Computed values

At the PBE+D3(BJ) level, MoW3S6Se2 in Cm (-0.8% uniaxial strain along [001]) shows a lattice constant a of 25.19 Å, a b-axis lattice constant of 3.188 Å, a c of 5.469 Å, a calculated density of 7.730 g cm⁻³, a mean nearest-neighbour distance of 2.421 Å and a minimum first-shell coordination distance d$_{min}$ of S of 2.389 Å.
According to PBE+D3(BJ), 2H-SnS$_{2}$ in P$\bar{3}$m1 (+1.6% equibiaxial strain in (0001)) has a lattice constant a of 3.728 Å, a c of 5.716 Å, a calculated density of 4.413 g cm⁻³, a mean nearest-neighbour distance of 2.599 Å, a minimum first-shell coordination distance d$_{min}$ of Sn of 2.599 Å and a first-shell Sn bond distance (max.) of 2.599 Å. As measured, unstrained SnS2 (1T layered, P-3m1) has a = 3.65, c = 5.9 Å. As measured, unstrained SnS2 (P-3m1) has a density of 4.5 g/cm³ (288 to 298 K).